DFT results

We ran r2SCAN+rVV10 shifted to the HSE06 gap on C8H16Br2S2Se (space group C2/c) and found that its direct absorption onset at α = 1 μm⁻¹ is 3.29 eV, its theoretical absorption onset energy minus bandgap is 0.18 eV, its direct absorption onset at α = 10 μm⁻¹ is 3.51 eV, its α_dir(589 nm) is 0.00 per μm and its ideal solar conversion efficiency of a 0.5 micron thick PV cell without phonon-assisted absorption is 2.3 %.
When Am4O4S3 (space group Amm2) is calculated with HSE06 hybrid DFT, the theoretical energy band gap is 1.57 eV.
When Cu₃La₂PdZn₄ (space group P4̄m2) is calculated with r2SCAN meta-GGA, the mean Bader charge on lanthanum atoms is 1.53 e, the mean Bader charge on palladium atoms is -0.86 e, the mean Bader charge on copper atoms is -0.53 e and the mean Bader charge on zinc atoms is -0.15 e.
We ran r2SCAN meta-GGA on Ca₃CuGe₂In₃ (space group P6̄2m) and found that its electron occupation of the 4s subshell per germanium atom is 1.5, its occupied Ge 4s band centre relative to EF is -8.33 eV, its electron occupation of the 4p subshell per germanium atom is 3.6 and its occupied Ge 4p band centre relative to EF is -2.20 eV.
We ran r2SCAN+rVV10 on C₁₁H₁₉Cl₂NO₃RuS₂ (space group P1̄) and found that its theoretical energy band gap is 1.25 eV.
We ran r2SCAN meta-GGA on Hf3Ni2Pd2P4 (space group Pm) and found that its atomic volume is 15.5 Å^3/atom.
We ran r2SCAN+rVV10 on C7H7NO3S (space group P-1) and found that its electric field gradient Vzz at N is -2.50 ×10²¹ V/m², its N-site field-gradient asymmetry parameter is 0.10, its modulus of the nitrogen nuclear quadrupole coupling e²Qq/h is 1.24 MHz, its highest ν_NQR(N) is 0.959 MHz, its electric field gradient Vzz at S is -18.7 ×10²¹ V/m² and its S-site field-gradient asymmetry parameter is 0.26.
When Ni₄Pt₅ (space group P1) is calculated with r2SCAN meta-GGA, the average Bader volume of Ni is 10.5 Å³ and the average Bader volume of Pt is 16.0 Å³.
When TlVF2 (space group R-3m) is calculated with r2SCAN+U+rVV10, the ωp is 5.54 eV, the √⟨v_F²⟩ is 10.5 ×10⁵ m/s, the ρλ is 18.8 ×10⁻¹⁶ Ω m², the ħω_p,min is 0.66 eV, the Drude plasma energy (maximum over directions) is 6.76 eV and the product of bulk resistivity and mean free path (ρ0λ) along the optimal axis is 12.7 ×10⁻¹⁶ Ω m².
When Ce₃PuS₆Y₂ (space group C2/m) is calculated with HSE06 hybrid DFT, the theoretical energy band gap is 0.00 eV.
We ran r2SCAN meta-GGA on Ca₂Mg₃Rh₂ (space group C2/m) and found that its σ_abs/V for a small spherical nanoparticle in water at λ = 400–700 nm is 26 μm²/μm³ and its σ_abs/V for a small spherical nanoparticle in water at λ = 700–1350 nm is 6.5 μm²/μm³.
We ran r2SCAN meta-GGA on AlMg₄Sc₅ (space group P4/mmm) and found that its real part of the relative permittivity at 633 nm is -3.5 and its absorptive part ε2 of the complex permittivity for 633 nm light is 19.
When AuCu₂Pd₆ (space group Fmmm) is calculated with r2SCAN meta-GGA, the reflectivity at 450 nm is 59 %, the reflectivity at 550 nm is 66 %, the reflectivity at 633 nm is 68 % and the reflectivity at 650 nm is 69 %.
We ran r2SCAN+U on F₇Rb₂W (space group C2/c) and found that its electron occupation of the 4p subshell per rubidium atom is 6.0, its occupied Rb 4p band center relative to the valence band maximum is -9.65 eV, its electron occupation of the 5d subshell per tungsten atom is 2.9, its occupied W 5d band center relative to the valence band maximum is -5.55 eV, its electron occupation of the 2p subshell per fluorine atom is 5.6 and its occupied F 2p band center relative to the valence band maximum is -4.63 eV.
When ScZn11Ga (space group C2/m) is calculated with r2SCAN meta-GGA, the mean Bader charge on scandium atoms is 1.51 e, the mean Bader charge on zinc atoms is -0.11 e and the mean Bader charge on gallium atoms is -0.25 e.
We ran HSE06 hybrid DFT on Li2CuHfO4 (space group I-4m2) and found that its theoretical minimum direct energy gap is 2.94 eV and its theoretical Eg (with SOC) is 2.90 eV.
When Na2AgP2O7 (space group C2/c) is calculated with r2SCAN meta-GGA, the ΔHf is -2.06 eV/atom.
We ran r2SCAN meta-GGA on S₄Zr₅ (space group I4/m) and found that its interband imaginary permittivity ε″ at 3 eV is 8.8 and its interband imaginary permittivity ε″ at 5 eV is 6.1.
We ran r2SCAN+rVV10 on Ag₂CsTaTe₄ (space group Ama2) and found that its atomic volume is 35.5 Å^3/atom.
When NbPdTaTi (space group F4̄3m) is calculated with r2SCAN meta-GGA, the real part of the relative permittivity at 633 nm is 1.9 and the absorptive part ε2 of the complex permittivity for 633 nm light is 37.
We ran r2SCAN meta-GGA on YScNi4 (space group F-43m) and found that its interband imaginary permittivity ε″ at 3 eV is 11 and its interband imaginary permittivity ε″ at 5 eV is 7.8.
When F₆LiNiSc (space group P4₂nm) is calculated with r2SCAN+U, the average Bader volume of Li is 3.0 Å³, the average Bader volume of Ni is 8.8 Å³, the average Bader volume of Sc is 8.1 Å³ and the average Bader volume of F is 13.8 Å³.
When AlCaIrSi₂ (space group I4̄m2) is calculated with r2SCAN meta-GGA, the wavelength of the reflectance dip is 670 nm and the reflectance at the dip minimum is 45 %.
When C₇H₅ONS (space group P2₁) is calculated with r2SCAN+rVV10, the atomic volume is 10.6 Å^3/atom. Experiment gives it a volume of 10.97 Å³/atom (165 K, diffraction).